## monoclinic Cd<sub>2</sub>BeZnS<sub>2</sub>Se<sub>2</sub> (Pm)
GGA-PBEsol results
computed energy band gap: 1.51 eV

## triclinic mercury bismuth iodide Hg<sub>3</sub>Bi<sub>2</sub>I<sub>2</sub> (P-1)
rVV10 results
remark: doubtful: it relaxed to a cell whose proportions differ from the given one's by over 8%; without LO-TO splitting
highest Γ-point phonon frequency: 143 1/cm

## cubic CdAg<sub>5</sub> intermetallic (F-43m)
HISS results
volume per atom: 19.5 Å3/atom

## cubic ZnCo<sub>2</sub>Ga intermetallic (Fm-3m)
HSE06 hybrid DFT results
remark: without LO-TO splitting
highest Γ-point phonon frequency: 260 1/cm

## tetragonal ScRh<sub>2</sub>Ni intermetallic (P4/mmm), cell parameters taken from ScRh<sub>2</sub>Pt
GGA-PBEsol results
net magnetic moment μ: 0.00 μB per atom

## chalcostibite copper antimony disulfide (Pnma), uniaxially strained by +1.2% along [100]
r2SCAN meta-GGA results
volume per atom: 21.1 Å3/atom
measured: unstrained CuSbS2 (Pnma): volume = 20.70 Å³/atom (diffraction)

## MnP-type WP (Pnma), -2% biaxial strain in the (010) plane
HSE06 hybrid DFT results
volume per atom: 14.0 Å3/atom
measured: unstrained WP (Pnma): volume = 14.39 Å³/atom (diffraction)

## ZnSc2SeS3 (Cm)
r2SCAN meta-GGA results
calculated density: 3.033 g cm⁻³
average nearest-neighbor distance ⟨d<sub>NN</sub>⟩: 2.390 Å
length of lattice vector a: 8.189 Å
lattice constant b: 8.240 Å
lattice constant c: 6.707 Å
lattice parameter β (conventional cell): 126.9 deg